## CsSbN2 (#61)
r²SCAN+rVV10 results
total magnetic moment per atom: 0.0 Bohr magnetons per atom

## Li3SiS (#166)
HSE06 results
calculated bandgap energy: 0.8 eV

## NbTeCl (#12)
r²SCAN+D4 results
K0: 30 GPa

## antiferrodistortive strontium titanium trioxide
r²SCAN+U results
volume: 12 Å³ per atom
experiment: volume 11.84 Å³/atom (diffraction)

## MgCrVO4 (#74), (110)-oriented surface
r2SCAN results
H2O adsorption energy (ΔE_ads) at a cationic metal or metalloid center: -0.79 eV
CO adsorption energy (ΔE_ads) at a cationic metal or metalloid center: -0.31 eV
cation-site adsorption energy of CO relative to that of H2O: 0.48 eV

## Ba2CoSbO6 (Amm2)
r²SCAN+U results
shear elastic modulus: 70 GPa
E-modulus: 177 GPa

## RbSr5Cr8P8 (Amm2)
r²SCAN+rVV10 results
exfoliation energy per unit area: 34.3 meV Å⁻²
exfoliation energy per unit area without the van der Waals term: 25.1 meV Å⁻²

## E-phase TiNiSi, (013)-oriented surface, without spin polarization
r2SCAN results
E_surf: 2.5 J/m2